Calculated properties

We ran PET-MAD-S 1.6 (machine-learned potential) on wurtzite gallium(III) nitride ((11-20) biaxial strain, ε = +2%) and found that its average lattice thermal conductivity at 300 K is 174.5 W m⁻¹ K⁻¹, its lattice thermal conductivity κ⊥ (normal to c) at 300 K is 177.9 W m⁻¹ K⁻¹, its lattice thermal conductivity κL along c at 300 K is 167.7 W m⁻¹ K⁻¹ and its average κL at 300 K (isotopically pure) is 234.7 W m⁻¹ K⁻¹. Experimentally, GaN (P63mc) has a thermal conductivity of 2 W/(cm K), or 200 W/(m K) (single crystal, 1e+18 carriers per cm³, in the basal plane, 298 K, n-type, laser flash) and a thermal conductivity of 2 W/(cm K) (single crystal, 1e+18 carriers per cm³, along c, 298 K, n-type, laser flash). Experimentally, unstrained GaN (P63mc) has a thermal conductivity of 195 W/(m K) (300 K, handbook value).
We ran r2SCAN+D3(BJ) on β-gallium(II) selenide (P = 0.5 GPa) (remark: doubtful: the differences between the cells may be largely numerical noise or rounding; without LO-TO splitting) and found that its highest phonon wavenumber at q = 0 (without LO–TO splitting) is 317 cm-1. Measurements on GaSe (hexagonal layered (beta), P63/mmc) at ambient pressure find a highest zone-centre phonon of 306.4 cm⁻¹ (single crystal, Raman scattering).
We ran SCAN+rVV10 on SnGe2SeTe2 [P3m1] and found that its computed Eg is 0.43 eV.
When RbLiAg2Te2 [No. 164] is calculated with HSE06 hybrid DFT, the mean atomic volume is 28.3 Å³ per atom.
When Sc5Nb2O12 [No. 12] is calculated with r2SCAN+D3(BJ), the average DOS within approximately ±0.4 eV of the Fermi level is 0.061 states/eV per atom.
When half-Heusler TaIrSn is calculated with mTASK, the hole eff. mass (directional harmonic avg.) is 0.637 m0.
We ran optB88-vdW on KLi5H4At2 [No. 21] and found that its mean atomic volume is 17.7 Å³ per atom.
We ran DFT (PBEsol) on WTi3C4 [Amm2] and found that its ΔHf is -0.06 eV atom⁻¹.
We ran SCAN+rVV10 on BaSr2CaSe4 [No. 65] and found that its ΔHf is -2.32 eV atom⁻¹.
We ran HSE06 hybrid DFT on ZnCdSn2P3As [P1] (+2% biaxial strain in the (001) plane) and found that its mean atomic volume is 25.2 Å³ per atom.
We ran r2SCAN meta-GGA on In3AlAs2Sb2 [No. 156] and found that its lattice parameter a is 4.389 angstrom, its unit-cell edge length c is 14.52 angstrom, its density ρ is 5.243 g/cm3, its average nearest-neighbor distance ⟨dNN⟩ is 2.648 angstrom, its minimum first-shell distance around Sb is 2.762 angstrom and its distance from antimony to the furthest atom in its first coordination sphere is 2.834 angstrom.
When wolframite indium orthoniobate is calculated with evGW0@r2SCAN, the computed lowest direct bandgap is 5.303 eV.
We ran N12 on YRuCu [No. 74] ((001) biaxial strain, ε = +1%) and found that its computed Eg is 0.00 eV.
We ran DFT (PBEsol) on LaInTe2 [No. 160] (uniaxial strain ε = +2% along [11-20]) (remark: doubtful) and found that its relative permittivity εr (electronic contribution, averaged over directions) is 12.18 and its polarization-averaged long-wavelength refractive index is 3.490.
When TiMo2Cr [No. 123] is calculated with WC, the mean atomic volume is 14.3 Å³ per atom.
We ran HSE06+BSE on GeF4 (germanium(IV) fluoride) [No. 217] (P = 4 GPa) and found that its lowest direct exciton binding energy is 2.590 eV, its energy of the lowest optically active exciton is 5.991 eV and its index of refraction n at a wavelength of 589 nm accounting for electron-hole attraction is 1.490.
When Ruddlesden-Popper dibarium stannate (uniaxial strain ε = +1.5% along [100]) is calculated with HSE06 hybrid DFT, the computed lowest direct bandgap is 4.647 eV.
We ran HSE06+D3(BJ) on Ti3S5O [No. 157] and found that its computed Eg is 1.10 eV.
When Ag2Pt5Cu [No. 139] is calculated with r2SCAN+SOC, the ΔHf is 0.00 eV atom⁻¹.
We ran DFT (PBEsol) on CsKSeS [P3m1] (remark: without LO-TO splitting) and found that its highest phonon wavenumber at q = 0 (without LO–TO splitting) is 365 cm-1.
We ran SCAN+rVV10 on GaAl2Sb3 [P3m1] (at 8 GPa) and found that its mean atomic volume is 25.9 Å³ per atom.
When La5YAu4Zn2 [No. 107] is calculated with MACE-MPA-0 (machine-learned potential), the mean atomic volume is 26.3 Å³ per atom.
When MnIn [No. 123] is calculated with HSE06 hybrid DFT, the total magnetic moment per atom is 2.18 Bohr magnetons per atom.
We ran r2SCAN meta-GGA on PdZn2 [No. 164] (remark: without LO-TO splitting) and found that its highest phonon wavenumber at q = 0 (without LO–TO splitting) is 197 cm-1.
When Sc2MoO6 [No. 121] is calculated with PET-OMat-S (machine-learned potential) (remark: without LO-TO splitting), the highest phonon wavenumber at q = 0 (without LO–TO splitting) is 885 cm-1.
We ran DFT-LDA on Al2B3P4As [No. 160] and found that its mean atomic volume is 15.0 Å³ per atom.
We ran HSE06+BSE on LaAgF4 [No. 123] (remark: doubtful) and found that its lowest direct exciton binding energy is 2.104 eV.
When Pd4Mg3In5 [No. 215] is calculated with PET-OMat-S (machine-learned potential), the ΔHf is -0.44 eV atom⁻¹.
When RhCu3 [No. 65] is calculated with DFT-LDA, the average DOS within approximately ±0.2 eV of the Fermi level is 0.689 states/eV per atom and the mean Fermi speed is 3.978 10⁵ m/s.
When FePtCu2 [No. 99] (lattice parameters set to FeNiCu2 values) is calculated with TM, the average DOS within approximately ±0.2 eV of the Fermi level is 0.584 states/eV per atom, the mean Fermi speed is 4.890 10⁵ m/s, the spin polarisation of the electronic states near the Fermi level is -35.52 % and the largest single-site spin moment (m_max) is 2.563 Bohr magnetons.
When Cd2Zn3Te5 [No. 119] is calculated with DFT-LDA, the ΔHf is -0.22 eV atom⁻¹.
When MgCd3SeSTe2 [No. 6] is calculated with PET-MAD-S 1.6 (machine-learned potential), the speed of sound (shear waves, polycrystal) is 1.707 km/s and the Debye temperature from elastic constants is 183.1 K.